Calculated properties

FeGa2S4 (C2/m) / HSE06 (remark: doubtful: a missing or small moment may come from starting with too little spin, or none) / computed E_g: 2.32 eV
NaYF4 (P4/mmm) / LDA / computed E_g: 6.98 eV
Sc2InAlN4 (Pm), +1.5% biaxial strain in the (010) plane / HSE06 / computed E_g: 2.90 eV
zinc blende MgTe / DSH / computed E_g: 3.71 eV [observed: band gap 3.4 eV (zincblende, direct, low temperature)]
SbInTe2 (R-3m) / PBEsol / computed E_g: 0.00 eV
MgTlF3 (Pm-3m), at 8 GPa / mTASK / computed E_g: 6.36 eV
Ca2GaAl (Cmcm) / MS-B86bl / computed E_g: 0.00 eV
β-cristobalite SiO2 (I-42d), applied [110]–[001] shear of +1.2% / r2SCANh / computed E_g: 7.42 eV [observed: unstrained SiO2 (phase not stated): band gap 9.0 eV (indirect)]
BeCdGe2As4 (I-4), +2% uniaxial deformation along [001], cell otherwise fixed / HSE06 / computed E_g: 0.95 eV
Cs2AgCl7 (I4/mmm), +2.4% uniaxial strain along [001] / BEEF-vdW / computed E_g: 0.88 eV
MgSc2SiO6 (R-3) / rev-vdW-DF2 / computed E_g: 4.59 eV
LaNiIn2Si (Imm2), fixed LaPdIn2Si cell / HISS / computed E_g: 0.00 eV
HgZn3S2Te2 (P3m1) / HSE06 / computed E_g: 0.20 eV
Y3AlO (Pm-3m) / MS2 / computed E_g: 0.00 eV
GaAl3AsP2Sb (Amm2) / HISS / computed E_g: 1.37 eV
Ti5Cu (Cmmm) / SG4 / computed E_g: 0.00 eV
CdTe, -1.6% uniaxial deformation along [110] / r²SCAN / computed E_g: 1.11 eV [observed: unstrained CdTe (F-43m): band gap 1.44 eV (298 K)]
Ag2CdSiS4 (Pmn21), under biaxial strain of +1.2% in the (010) plane / r²SCAN / computed E_g: 1.49 eV [observed: unstrained Ag2CdSiS4 (Pmn21): band gap 2.56 eV (powder, diffuse reflectance)]
Al2Tl2SSe3 (P3m1), -3% (0001) biaxial strain, out-of-plane dimension fixed / WC / computed E_g: 0.00 eV
CrB-type YGe, -2.4% uniaxial deformation along [100] / r2SCAN+SOC / computed E_g: 0.00 eV [observed: unstrained YGe (Cmcm): band gap 0 eV (metallic, no gap)]
CsMg4PAs2 (P4/mmm), P = 1.5 GPa / vdW-DF-cx / computed E_g: 1.26 eV
Cd2SiGePAs3 (P1), fixed Zn2SiGePAs3 cell / r2SCAN+D3(BJ)-ATM / computed E_g: 1.45 eV
Cu2HfSTe2 (C2/m) / HISS+SOC / computed E_g: 1.11 eV
Mg3CdO4 (Cmmm), P = 5 GPa / BEEF-vdW / computed E_g: 2.51 eV
Cd4SSeTe2 (P-42m), +4.5% shear strain between [001] and [100] / PBEsol / computed E_g: 0.36 eV
Al2BP3 (Imm2) / HSE06 / computed E_g: 1.57 eV
Lu4Pt4AlGa (C2/m) / HISS / computed E_g: 0.00 eV
Mn2CoGe (F-43m), +1.5% uniaxial deformation along [001], cell otherwise fixed / PBEsol+SOC / computed E_g: 0.00 eV
Se2PtS6 (C2/m) / HSE12s / computed E_g: 1.28 eV
BaCuIn3 (I-4m2) / PBEsol / computed E_g: 0.00 eV
In2Al5Sb4As3 (R3m) / LDA / computed E_g: 0.39 eV
Ta2IrCo5 (Amm2) / HISS / computed E_g: 0.00 eV